First-principles data

Formula	Symmetry	Case	measured	Theory	Remark	Result
hexagonal ordered Mg$_{0.75}$Zn$_{0.25}$O	P$\bar{6}$m2	+2% uniaxial deformation along [11$\bar{2}$0]	-	vdW-DF-cx	-	strain energy 0.885 meV per atom; uniaxial normal stress (compression negative) 1.417 GPa
LaFe2Al	R-3m	-	-	HSE06 hybrid DFT	doubtful	lowest optical phonon frequency at Γ (imaginary shown as negative) 94.07 cm^-1
cubic monocalcium silicate perovskite	-	(110) biaxial strain, ε = +4.5%	unstrained CaSiO3 (P-1): volume = 13.23 Å³/atom (diffraction)	rigid-ion Morse (force field)	-	atomic volume 10.3 A^3/atom
LaNi2Ga2	I4/mmm	-	-	r2SCAN meta-GGA	-	formation energy from the elements -0.55 eV/atom
InGaO$_{3}$ II	-	shear strain of +2.25% between the [0001] and [11$\bar{2}$0] directions	unstrained InGaO3 (β-Ga2O3 type, C2/m): band gap = 3.3 eV (approximate)	HSE06 hybrid DFT	-	computed direct band gap 3.507 eV
Mg3ZrIr4	Im-3m	-	-	HSE06 hybrid DFT	-	computed band gap 0.00 eV
tetragonal Au2 La1 Zn2	I4/mmm	+1% uniaxial deformation along [001]	-	r2SCAN+SOC	-	atomic volume 20.7 A^3/atom
triclinic Sb2 Se5 Sn1	P1	-	-	optB88-vdW	doubtful: it includes the strain energy of another functional's geometry	formation energy from the elements -0.18 eV/atom
trigonal In3 Pd2	P$\bar{3}$m1	-	-	TM	-	atomic volume 19.6 A^3/atom
orthorhombic Au3 Nb1 Ta1	Cmcm	-	-	HSE12s	-	atomic volume 17.3 A^3/atom
rhombohedral Cd1 Pb3 Se3 Te1	R3m	-	-	GGA-PBEsol	-	C$_{13}$ 15.05 GPa; C$_{33}$ 20.01 GPa; C$_{44}$ 12.53 GPa; polycrystalline Poisson's ratio ν (Hill average) 0.333; isotropic aggregate V$_{P}$ 2.320 km s⁻¹; polycrystalline transverse sound velocity 1.160 km s⁻¹
orthorhombic Mg$_{2}$SiO$_{4}$ (dimagnesium silicate)	Cmc2$_{1}$	at p = 15 GPa	Mg2SiO4 (forsterite, Pnma) at ambient pressure: static permittivity = 6 (at 1 MHz, substrate ceramic)	r2SCAN meta-GGA	-	static relative permittivity 11.7
Hf2TaNbC4	P2/m	-	-	vdW-DF2	-	atomic volume 12.5 A^3/atom
tetragonal B2 N2 Ni1 Y2 Zn1	P$\bar{4}$m2	-	-	GGA-PBEsol	-	intrinsic resistivity at 300 K 19.6 micro-ohm cm
tetragonal Au1 Ta2 Zn1	P4/mmm	-	-	PET-OMat-S (machine-learned potential)	-	formation energy from the elements -0.02 eV/atom
α-elemental tin	-	(001) biaxial strain, ε = +2.4%	unstrained Sn (α, Fd-3m): band gap = 0.0 eV (300 K)	HSE06 hybrid DFT	doubtful	computed band gap 0.36 eV